## L10 NiFe [P4/mmm, no. 123]
DFT-LDA results
remark: not the ground state
net spin moment: 0.0 μB/atom
experimental value: NiFe (alloy, Fm-3m): saturation moment per atom 1.64 μB (magnetic induction)

## trigonal Cd1 Se4 Te2 Zn5 [P31m, no. 157], -0.8% (0001) biaxial strain
Stillinger-Weber (force field) results
energy difference ΔE with respect to the unstrained lattice: 1.413 meV atom⁻¹
mean in-plane normal stress in the tension-positive convention: -1.130 GPa

## alpha-GaAgO2 [R-3m, no. 166]
GGA-PBEsol results
mean atomic volume: 12 Å3/atom
experimental value: GaAgO2 (Pna21): volume 13.59 Å³/atom (293 K, diffraction)

## cubic B1 Mg2 Pd6 [Fm-3m, no. 225], ε_[110] = +3%, uniaxial
TPSS results
calculated band gap Eg: 0.0 eV

## epsilon-cobalt monosilicide, ε_[111] = +2%, uniaxial
HSE06 hybrid DFT results
calculated band gap Eg: 0.0 eV

## trigonal Ca1 H2 S2 [P-3m1, no. 164]
r²SCAN+rVV10 results
G_VRH: 10.93 GPa
Hill Young's modulus EH: 27.95 GPa
elastic stiffness constant C11: 44.60 GPa
elastic stiffness constant C12: 24.15 GPa
elastic stiffness constant C13: 9.60 GPa

## monoclinic O8 Sr2 Zr3 [C2/m, no. 12]
r²SCAN+D3(BJ)-ATM results
ΔHf: -3.6 eV atom⁻¹

## tetragonal Ag1 Al3 Cd4 [P4/mmm, no. 123]
AM05 results
mean atomic volume: 19 Å3/atom

## rhombohedral In1 La1 Se3 [R3m, no. 160]
rev-vdW-DF2 results
mean atomic volume: 31 Å3/atom

## HfTaAl [P63/mmc], on the lattice of HfZrAl
r2SCAN meta-GGA results
calculated band gap Eg: 0.0 eV

## orthorhombic Ag1 Al4 Ni1 Pt1 Rh1 [Pmmm, no. 47]
GGA-PBEsol results
electronic DOS in a window of about ±0.2 eV centered on the Fermi energy: 0.381 states/eV per atom
G_VRH: 47.20 GPa
Hill Young's modulus EH: 129.5 GPa
Poisson's ratio (Hill): 0.372
polycrystalline longitudinal sound velocity: 5.174 km/s
aggregate shear-wave velocity VS: 2.336 km/s

## monoclinic Ag1 Au5 Pd6 [P2/m, no. 10]
GGA-PBEsol results
remark: without LO-TO splitting
ω_max(Γ): 198 cm⁻¹

## tetragonal Se7 Sr3 V2 [I4/mmm, no. 139]
GGA-PBEsol results
ΔHf: -1.2 eV atom⁻¹

## MnBAsO [Pmc21], at 12 GPa
DFT-LDA results
net spin moment: 0.0 μB/atom

## rhombohedral H6 Mg1 Sn1 [R-3, no. 148]
GGA-PBEsol results
min. optical phonon freq. at Γ (imag. as negative): 183.8 cm⁻¹

## monoclinic Ag5 La1 S4 [C2/m, no. 12]
HSE06 hybrid DFT results
calculated smallest direct gap: 1.192 eV

## hexagonal strontium nickelate, +0.8% (11-20) biaxial strain
HSE06 hybrid DFT results
remark: doubtful
electron band mass: 1.28 m_e

## orthorhombic Mg3 Mo1 N4 [Pmn2_1, no. 31], -0.75% (010) biaxial strain
GGA-PBEsol results
remark: doubtful
hole effective mass (harmonic mean over directions): 1.644 m_e

## triclinic Hf1 S5 Te1 Zr2 [P1, no. 1], P1 ordering, 56% unlike pairs
DFT-LDA results
calculated band gap Eg: 0.6 eV

## hexagonal La1 Ni1 Sb1 [P6_3/mmc, no. 194]
PET-OMat-S (machine-learned potential) results
mean atomic volume: 24 Å3/atom

## monoclinic C14H10N2 [P2_1/c, no. 14], P = 2 GPa
rVV10 results
mean atomic volume: 8 Å3/atom
experimental value: C14H10N2 (P21/c) at ambient pressure: volume 9.51 Å³/atom (296 K, diffraction)

## hexagonal La2 Ni1 Pd1 Pt8 [P6/mmm, no. 191]
MACE-MPA-0 (machine-learned potential) results
bulk modulus: 173 GPa

## cubic Co1 Ni2 Si1 [F-43m, no. 216]
r2SCAN meta-GGA results
crystal density: 8.187 g/cc
average nearest-neighbour interatomic distance: 2.379 Å
lattice parameter along the a axis: 5.494 Å
mean distance d_avg of the 8 nearest atoms from the Ni site: 2.379 Å

## orthorhombic In2 N1 Zn1 [Cmcm, no. 63]
r2SCAN meta-GGA results
lattice parameter along the a axis: 3.353 Å
length of lattice vector b: 16.58 Å
unit-cell edge length c: 4.868 Å
crystal density: 7.586 g/cc
average nearest-neighbour interatomic distance: 2.423 Å
shortest center-to-vertex distance in the In coordination polyhedron: 2.289 Å